orthorhombic Ta2WVC4 (Cmmm) by MACE-MPA-0 (machine-learned potential) → volume 10.5 A^3/atom
TiNbCr4 (F-43m) by r2SCAN meta-GGA → volume 13.5 A^3/atom
trigonal Hf2Sn2O (P-3m1) by r²SCAN-L → volume 20.4 A^3/atom
MgHg2ZnTe4 (P-4m2) by HISS+SOC → volume 32.6 A^3/atom
ZrSnO4 (I-4m2) by DFT (PBEsol) → volume 14.1 A^3/atom
tetragonal SrCoSi (P4/nmm) by HSE06 hybrid DFT → volume 22.7 A^3/atom
hexagonal GaBNAs (P-6m2) by HSE06+D3 → volume 16.7 A^3/atom
orthorhombic Fe8SbAs2P (Imm2) by HSE06 hybrid DFT (remark: doubtful: the cell isn't fully relaxed) → volume 15.2 A^3/atom
tetragonal TaNi (P4/nmm) by EAM (force field) → volume 14.2 A^3/atom
monoclinic Cd3BiI3 (Pm) by PET-OMat-S (machine-learned potential) → volume 45.5 A^3/atom
orthorhombic Al2Ga2SbAs3 (Pmm2) by HSE06 hybrid DFT → volume 24.4 A^3/atom
tetragonal Ti3ZnAlIn (I4/mmm) by r2SCAN meta-GGA → volume 16.7 A^3/atom
tetragonal ReO3 (P4/mmm) by rev-vdW-DF2 → volume 13.2 A^3/atom [measured: ReO3 (Pm-3m): volume = 13.02 Å³/atom (diffraction)]
monoclinic CsRbAu2Te2Se4 (C2), [100] axis strained uniaxially by -0.5% by DFT (PBEsol) → volume 31.0 A^3/atom
orthorhombic RuGa2 (Fddd), at p = 4.5 GPa by DFT (PBEsol) → volume 13.6 A^3/atom
tetragonal LaCoAl5 (P4/mmm), at p = 3 GPa by r²SCAN+rVV10 → volume 17.7 A^3/atom